DFT results

* AgO in P21/c: DFT (r2SCAN) volume 13.5 Å³/atom [measured: volume = 13.33 Å³/atom (diffraction)]
* AlAsO4 in #65, compare: structure: DFT (PBE) band gap in PBE 1.26 eV
* MoO2(OH) in P1: r²SCAN+rVV10 lowest optical vibration at Γ 143 cm⁻¹, highest vibration at Γ, with the longitudinal shift 3146 cm⁻¹
* AlB2-type B2Sc: phonons alone in PBEsol, at 300 K mean free path of electrons at 300 K 14.0 nm
* BaSrTi2O6 in Cm: hybrid DFT (HSE06) calculated band gap 3.84 eV [measured: Ba0.5Sr0.5TiO3 (alloy, Pm-3m): optical gap = 3.2 eV (film, spin-coated at 8000 rpm on Si(100), annealed 850 C, reflectance Tauc plot)]
* sodium calcium fluoride (NaCaF3) in #161: r²SCAN+rVV10 calculated band gap 7.47 eV
* lutetium cobalt carbide (LuCoC2) in #38: r²SCAN+rVV10 volume 11.2 Å³/atom
* O2Se2Y2Zn in #137, temperature: 300: Boltzmann equation in PET-MAD, on a structure that the potential relaxed and DFT didn't share of the lattice thermal conductivity that is tunnelling between modes at 300 K by the Boltzmann equation in a learned potential 4 %, share of the heat-carrying phonons' scattering that is by four-phonon collisions at 300 K by the Boltzmann equation in a learned potential 9 %, free path beyond which half of the heat is carried at 300 K by the Boltzmann equation in a learned potential 12.6 nm
* potassium barium bismuth hydride (K3Ba2Bi2H) in #119: hybrid DFT (HSE06) calculated band gap 0.92 eV
* intermetallic MgZrRh2 in #225: DFT (PBEsol) phonon-limited resistivity at 300 K along the best direction 10.14 μΩ cm, ratio of the highest to the lowest resistivity by direction 1.00, phonon-limited resistivity at 77 K by Ziman's formula 1.59 μΩ cm, rise of the phonon-limited resistivity with temperature at 300 K 0.363 % per K, Drude lifetime of the electrons at 300 K 36.3 fs, plasma energy in PBEsol 3.65 eV
* thallium niobium vanadium oxide (TlNbV2O8) in #7: DFT (r2SCAN) density 4.50 g/cm³, energy above competing phases 60 meV/atom, cohesive energy 5.80 eV/atom
* rubidium platinum chloride (Rb2PtCl4) in #123: hybrid DFT (HSE06) calculated band gap 3.50 eV
* Na3S3SeV in #36: r²SCAN+rVV10 calculated band gap 1.04 eV
* ZrV2H3 in R-3: DFT (r2SCAN) volume 9.4 Å³/atom
* MgZn2O3 in P-3m1: hybrid DFT (HSE06) volume 9.6 Å³/atom
* IInSnTe in #31: DFT (r2SCAN) density-of-states mass of the electrons 0.45 mₑ, electron mass in the lightest direction 0.09 mₑ, electron mass in the heaviest direction 1.11 mₑ, electrons' distance to the next band at their edge 1.92 eV, density-of-states mass of the holes 0.67 mₑ, hole mass in the lightest direction 0.32 mₑ